First-principles data

GaScYN3 (Imm2) was studied in PBEsol, where its computed bandgap equals 0.8 eV.

Within GW (G0W0 from PBE), NbTaY2O8 (P2) (under 12 GPa pressure) is found to have a computed bandgap of 5.4 eV.

In the lab, SiC (6H, P63mc) shows a band gap of 3.03 eV (300 K). Within WC, SiC (I212121) is found to have a computed bandgap of 0.0 eV.

Within GW (G0W0 from PBE), CoVSi (F-43m) is found to have a computed bandgap of 0.8 eV.

Experiment gives unstrained InSb (zincblende, F-43m) a band gap of 0.17 eV (300 K). Within HSE06, wurtzite indium(III) antimonide (P6_3mc) ((11-20) in-plane biaxial strain of +1.2%) (remark: doubtful: the step to a band edge, which was taken from another method's bands, may not hold here) is found to have a computed bandgap of 0.0 eV.

Zr2SrBaO6 (Amm2) (+3.6% biaxial (001) strain at constant perpendicular cell length) was studied in r2SCAN, where its computed bandgap equals 3.5 eV.

AlGaPAs (I212121) was studied in PBEsol, where its computed bandgap equals 1.1 eV.

strontium aluminum niobate (P4/mmm) was studied in PBEsol, where its computed bandgap equals 0.5 eV.

Measurements on SiO2 (amorphous) find a band gap of 9.3 eV (photoconductivity). Within B3LYP, high cristobalite (silicon dioxide) is found to have a computed bandgap of 7.3 eV.

Within HSE06@PBE, SrYZnTaO6 (F-43m) is found to have a computed bandgap of 4.8 eV.

In the lab, MgSiN2 (Pna21) shows a band gap of 5.6 eV (X-ray emission and absorption). Within GW (G0W0 from PBE), MgSiN2 (R3m) is found to have a computed bandgap of 3.0 eV.

In experiments on InCuSSe (I-42d), the band gap is 1.25 eV (powder, diffuse reflectance). Within rSCAN, InCuSSe (I2_12_12_1) (remark: doubtful: so small a gap may close between the k-points) is found to have a computed bandgap of 0.1 eV.

As measured, unstrained InS (orthorhombic, Pnnm) has a band gap of 1.9 eV. InS (P63/mmc) (on the lattice of InSe) was studied in HSE06@PBE, where its computed bandgap equals 1.1 eV.

Within PBE, TiHfTe4 (P-4m2) is found to have a computed bandgap of 0.0 eV.

Within PBE+D3(BJ), SnGeSb4Te8 (Cm) (-1% biaxial strain in the (100) plane) (remark: doubtful: the gap is so narrow that the bands may be crossed or inverted) is found to have a computed bandgap of 0.1 eV.

Within PBE+D3(BJ), Mg2Zn2STe3 (Pm) is found to have a computed bandgap of 0.6 eV.